Sr4Fe6O13 (Iba2): calculated and measured properties

Volume
- calculated, r²SCAN+U: 12.67 Å³/atom
- calculated, HSE06: 12.65 Å³/atom
- lab: 12.73 Å³/atom (diffraction)